Computed values

Tl4V2O7 in R-3m; r2SCAN+rVV10; density 6.62 g/cm³; decomposition energy ΔEd (compound minus competing phases) 44 meV atom⁻¹; cohesion energy 4.86 eV/atom; vs experiment: Tl4V2O7 (phase not stated): density = 8.21 g/cm³ (292 K)
AlCsSe2 in C2/c; r2SCAN+rVV10; formation energy from the elements -1.39 eV/atom
Al2BeCaSi in I4mm; a learned potential, harmonic, on a structure that the potential relaxed and DFT didn't; MLIP-predicted lowest ω_opt(Γ) (< 0 if imaginary) 147 cm^-1; highest Γ-point phonon frequency without LO-TO splitting (machine-learning potential) 566 cm^-1; lowest cell-doubling zone-boundary phonon frequency (MLIP, imaginary modes shown as negative) 119 cm^-1; most negative phonon frequency (MLIP, 0 if no imaginary modes) 0 cm^-1; highest phonon wavenumber calculated with a machine-learning force field 566 cm^-1; MLIP-predicted mean phonon wavenumber 277 cm^-1
Cu2PdMg6 in I4/mmm; r2SCAN; magnetic moment 0.00 μ_B/atom
Bi4O7 in Pna21; HSE06; calculated direct gap Eg^dir 2.31 eV; calculated electronic band gap Eg with SOC included 2.21 eV; vs experiment: Bi4O7 (P-1): band gap = 1.89 eV (optical gap quoted from earlier work)
BiAg2HoTe4 in Pm; HSE06 (remark: 4f levels left out); calculated direct gap Eg^dir 1.41 eV
Ge2P2S6 in C2/m; r2SCAN; clamped-ion permittivity ε∞ computed with the r2SCAN functional 7.64
MgB2C2 in Pnnm; r2SCAN; static dielectric constant used in the polaron calculation 12.0
ZnB2O4 in C2, wavelength: 532; at 532 nm, r2SCAN carried to HSE06's gap by Miller's rule; highest phase-matchable effective SHG coefficient at 532 nm 1.41 pm/V; phase-matched second-harmonic figure of merit d_eff²/n³ at a fundamental wavelength of 532 nm 0.38 pm²/V²; d_powder(532 nm) 1.43 pm/V; maximum SHG coefficient d for parallel pump and harmonic polarizations at 532 nm 2.14 pm/V
KI3 in C2/m; rev-vdW-DF2; atomic volume 43.4 Å³ per atom
YLaCs2S4 in R-3m; HSE06; calculated direct gap Eg^dir 3.55 eV
ZrBrCl in P-6m2, temperature: 300; r2SCAN+rVV10; largest principal value of the lattice thermal conductivity tensor at room temperature from r²SCAN with van der Waals interactions 26.5 W/(m·K); lattice contribution to the thermal conductivity along the least conducting axis at room temperature, calculated by solving the BTE with the r²SCAN functional 1.00 W/(m·K); κ_lat anisotropy (most conductive over least conductive direction) at room temperature in r2SCAN with a dispersion correction 26.6; κL (avg., isotopically pure, 300 K, r2SCAN-BTE) 19.06 W/(m·K); mean relative phonon linewidth at room temperature (BTE, r2SCAN) 0.5 %; r2SCAN BTE mean free path Λ50 at 50% thermal conductivity accumulation at room temperature 61.0 nm
U2SrNaN5 in P4/mmm; r2SCAN; atomic volume 15.5 Å³ per atom
tetragonal double perovskite TaHoBa2O6; r2SCAN (remark: 4f levels left out); calculated direct gap Eg^dir 4.08 eV
ZrCs2SCl4 in P4/mmm; r2SCAN; magnetic moment 0.00 μ_B/atom
BaC4O4 in I-4m2; r2SCAN; formation energy from the elements -1.17 eV/atom
IrSbS in Pmn21, temperature: 300; r2SCAN; highest principal lattice thermal conductivity (LTC) at room temperature from an r2SCAN phonon BTE calculation 32.49 W/(m·K); lattice contribution to the thermal conductivity along the least conducting axis at room temperature, calculated by solving the BTE with the r²SCAN functional 23.48 W/(m·K); κL,max/κL,min at room temperature (r2SCAN, BTE) 1.38; κL (avg., isotopically pure, 300 K, r2SCAN-BTE) 27.54 W/(m·K); r2SCAN BTE mean free path Λ50 at 50% thermal conductivity accumulation at room temperature 135.4 nm
CsAgZrS3 in Cmcm; r2SCAN; atomic volume 25.6 Å³ per atom
TlPbTe2F2 in P21/m; r2SCAN+rVV10, for the best-conducting or the mean polarisation; lowest plasmon energy ħω_p (highest-conductivity or averaged polarization) 2.84 eV
AuSb8 in P-3m1; r2SCAN; solar absorptance of a flat surface 21 %; Q_LSP (−ε′/ε″) at 633 nm 1.04; R at 633 nm 82 %; luminous transmittance in daylight (10 nm film) 11 %; reflectivity difference ΔR between polarisations at λ = 633 nm 0 points; imaginary part of the interband dielectric function averaged over 800–2500 nm 84.6
fluorite-type MgF2; HSE06; calculated energy gap 8.70 eV; vs experiment: MgF2 (P42/mnm): band gap = 12.4 eV (reflectance)
Fe3Pt2Ga in Cmmm; r2SCAN+rVV10; largest principal plasma frequency 5.90 eV; ωp↑² − ωp↓² (↑ majority spin, ↓ minority spin) 12.3 eV²
BaNiO3-type ZrBaSe3; HSE06; calculated energy gap 0.07 eV
NiCs2I6 in I4/mmm; HSE06; calculated direct gap Eg^dir 1.24 eV